Ta4VC4 [I4/m]; GAM; average DOS within approximately ±0.4 eV of the Fermi level: 0.408 states/eV per atom
Ti3SnC [C2/m], Ta substituting for Ti (site 2 of 2), 1 in 18; DFT (r2SCAN); average DOS within approximately ±0.4 eV of the Fermi level: 0.865 states/eV per atom
HfZrCu<sub>6</sub> [Pmm2, No. 25], point defect V<sub>Cu</sub>[0] (site 3 of 4), 32-atom supercell; HSEsol; average DOS within approximately ±0.4 eV of the Fermi level: 0.419 states/eV per atom
ScTe [P4/nmm, No. 129]; DFT (PBEsol); volume: 24 A^3/atom; vs experimental value: ScTe (P63/mmc): volume 24.71 Å³/atom (293 K, diffraction)
Ca<sub>3</sub>PdCu [P2<sub>1</sub>/m, No. 11]; DFT (PBEsol); volume: 25 A^3/atom
(100) LiFeO<sub>3</sub> surface [Pnna, No. 52], 4.8 Å thin film; r²SCAN+rVV10 (remark: not the ground state; doubtful: it includes the strain energy of another functional's geometry); γ<sub>surf</sub>: 1.4 J/m²
(110) B2 ErZn surface, 9.9 Å thin film; MACE-MPA-0 (machine-learned potential); γ<sub>surf</sub>: 1.0 J/m²
LiF2H [R-3m], neutral H vacancy, 32-atom cell, from the pure elements; SevenNet-l3i5 (machine-learned potential); E<sub>f</sub>: 3.2 eV